DFT results

We ran a learned potential, harmonic, on a structure that the potential relaxed and DFT didn't on Ga3Al [Cm] and found that its lowest optical phonon at Γ (negative if imaginary) by a learned potential is 79 cm⁻¹, its highest phonon at Γ without the LO shift by a learned potential is 324 cm⁻¹, its lowest phonon among the waves that double the cell (negative if imaginary) by a learned potential is 36 cm⁻¹, its most imaginary phonon (negative, or 0 if there is none) by a learned potential is 0 cm⁻¹, its top of the phonon spectrum by a learned potential is 324 cm⁻¹ and its mean phonon frequency by a learned potential is 154 cm⁻¹.
We ran DFT-r2SCAN on hexagonal SnNaP [#186] and found that its electronic permittivity is 8.97, its lowest optical vibration is 37 cm⁻¹, its highest vibration at Γ, with the longitudinal shift is 323 cm⁻¹ and its frequency of Na in step with its own copies is 130 cm⁻¹.
When orthorhombic NiCoAs<sub>2</sub> [#58] is calculated with DFT-r2SCAN, the formation energy is -0.23 eV/atom.
When orthorhombic Ba<sub>2</sub>OBr<sub>2</sub> [#72] is calculated with DFT-r2SCAN, the volume is 31.8 Å³/atom.
We ran r²SCAN, with a core hole on Li3P [P6/mmm] (element: Li) and found that its mean Li 1s binding energy with a core hole is 54.69 eV and its range of the Li 1s binding energies over the sites is 0.45 eV.
We ran anisotropic Eliashberg theory in r²SCAN on hexagonal Rh<sub>6</sub>LiSiP<sub>3</sub> [#187] and found that its superconducting temperature by anisotropic Eliashberg theory in r2SCAN is 1.0 K.
We ran r²SCAN+rVV10 on tetragonal Cs<sub>2</sub>Ge<sub>3</sub>O<sub>7</sub> [#113] and found that its computed band gap is 3.31 eV.
We ran r²SCAN+rVV10 on rhombohedral bismuth triiodide and found that its static dielectric constant is 12.7. Measurements on BiI3 (R-3) find a static permittivity of 8.6 (rhombohedral, along c).
We ran DFT-r2SCAN on monoclinic NaKB<sub>2</sub>O<sub>4</sub> [#5] and found that its density is 2.44 g/cm³ and its cohesive energy is 5.64 eV/atom.
We ran r²SCAN+rVV10, for the best-conducting or the mean polarisation on trigonal HfLiS<sub>2</sub> [#164] and found that its photon energy at which transitions between bands give an ε2 of 1 for the best-conducting or the mean polarisation is 2.67 eV and its energy of the lowest plasmon for the best-conducting or the mean polarisation is 2.03 eV.
When V2O5 [P4/n] is calculated with DFT-r2SCAN, the magnetic moment is 0.00 μB/atom.
We ran DFT-HSE06 on Li2SiS3 [Cmc21] and found that its computed band gap is 4.14 eV.
When hexagonal lithium hydride (LiH) [#194] (temperature: 600, bands: hse06, doping: 20) is calculated with Boltzmann transport at a constant relaxation time (r²SCAN's bands fitted to HSE06's, with spin-orbit coupling), the Seebeck coefficient with 10²⁰ electrons per cm³ at 600 K from the bands alone is -162 μV/K, the conductivity mass with 10²⁰ electrons per cm³ at 600 K is 0.43 mₑ, the complexity factor with 10²⁰ electrons per cm³ at 600 K is 2.3, the peak power factor with electrons at 600 K for 10 fs is 17.8 μW/(cm K²), the peak power factor with electrons at 600 K for 10 fs along the best axis is 22.7 μW/(cm K²) and the ratio of the best axis's peak power factor with electrons at 600 K to the worst axis's at that doping is 2.9.
When cubic cesium antimonide [#225] is calculated with DFT-HSE06, the computed least direct gap is 1.67 eV, the density is 4.36 g/cm³ and the energy above competing phases is 22 meV/atom. Measurements on Cs3Sb (Fm-3m) find a density of 4.4 g/cm³ (cubic). Measurements on Cs3Sb (alloy, Fd-3m) find a band gap of 1.6 eV (300 K).
When PtCu3Be4 [Im-3m] is calculated with isotropic Eliashberg theory in PBEsol, the superconducting temperature by isotropic Eliashberg theory is 2.7 K.
We ran DFT-r2SCAN on Na2Te4O9 [P-1] and found that its volume is 15.6 Å³/atom. In experiments on Na2Te4O9 (Pccn), the volume is 15.48 Å³/atom (298 K, diffraction).
We ran DFT-PBEsol on orthorhombic ZnNi [#51] and found that its density is 8.97 g/cm³ and its states at Fermi level is 0.41 per eV per atom.
We ran DFT-HSE06 on trigonal copper(I) chloride (CuCl) [#152] and found that its computed least direct gap is 3.96 eV. Experiment gives CuCl (F-43m) a band gap of 3.31 eV.
When tetragonal HgNa<sub>2</sub>SiS<sub>4</sub> [#82] is calculated with DFT-r2SCAN, the change of the mean refractive index with pressure is 6.45 10⁻³ per GPa, the largest stress-optic coefficient is 106.51 per TPa, the largest acousto-optic figure of merit for longitudinal sound is 7.38 10⁻¹⁵ s³/kg and the largest Brillouin figure n⁷p²/ρv is 147.4 10⁻⁹ m² s/kg.
When tetragonal SnMgP<sub>2</sub> [#122] is calculated with DFT-r2SCAN (remark: without LO-TO splitting), the highest zone-center phonon is 365 cm-1.
We ran r²SCAN+rVV10 on rhombohedral In<sub>13</sub>N<sub>3</sub> [#160] and found that its spin polarisation of the current, negative for the minority spin is 0.0 %, its root-mean-square Fermi velocity is 10.71 10⁵ m/s, its lowest plasma frequency of any direction is 2.06 eV, its resistivity times mean free path is 18.9 10⁻¹⁶ Ω m², its resistivity times mean free path, along the best axis is 13.5 10⁻¹⁶ Ω m² and its resistivity times mean free path, along the worst axis is 95.6 10⁻¹⁶ Ω m².
We ran DFT-r2SCAN on LaCdSbO [P4/nmm] and found that its computed Kane energy of the transition across the least direct gap is 0.00 eV and its computed height of the onset of absorption above the band gap is 0.76 eV.
When orthorhombic In<sub>3</sub>Y<sub>7</sub>C<sub>2</sub> [#65] is calculated with r²SCAN, from the optical spectrum, the plasma energy of the free electrons is 1.59 eV.
When tetragonal Tl<sub>2</sub>Mg<sub>2</sub>Ba [#139] (element: Ba) is calculated with PET-MAD, harmonic (on a structure that the potential relaxed and DFT didn't), the lowest optical phonon at Γ (negative if imaginary) by a learned potential is 52 cm⁻¹, the highest phonon at Γ without the LO shift by a learned potential is 211 cm⁻¹, the lowest phonon among the waves that double the cell (negative if imaginary) by a learned potential is 43 cm⁻¹, the most imaginary phonon (negative, or 0 if there is none) by a learned potential is 0 cm⁻¹, the top of the phonon spectrum by a learned potential is 217 cm⁻¹ and the mean phonon frequency by a learned potential is 115 cm⁻¹.
We ran DFT-PBEsol on montroydite (mercuric oxide) [#62] (remark: without LO-TO splitting) and found that its highest zone-center phonon is 589 cm-1.
When rhombohedral lanthanum yttrium sulfide (LaYS<sub>3</sub>) [#161] is calculated with DFT-r2SCAN, the formation energy is -2.42 eV/atom.
We ran DFT-r2SCAN on orthorhombic MoTaSc<sub>2</sub>C<sub>4</sub> [#74] and found that its magnetic moment is 0.00 μB/atom.
When hexagonal AlNi<sub>2</sub>Si [#194] is calculated with DFT-r2SCAN, the resistivity at 300 K is 5.8 μΩ cm.
When Ti2CP [P63/mmc] is calculated with anisotropic Eliashberg theory in PBEsol, the superconducting temperature by anisotropic Eliashberg theory is 8.9 K.
We ran r²SCAN+rVV10 on tetragonal TiYSi [#129] and found that its volume is 20.5 Å³/atom.
We ran DFT-r2SCAN on tetragonal Pd<sub>2</sub>Mg<sub>2</sub>Sr [#129] and found that its density is 5.21 g/cm³, its energy above competing phases is 65 meV/atom, its cohesive energy is 3.23 eV/atom and its states at Fermi level is 0.44 per eV per atom.
We ran HSE06+D3 on triclinic C<sub>4</sub>H<sub>2</sub>N<sub>2</sub> [#2] and found that its formation energy is 0.34 eV/atom.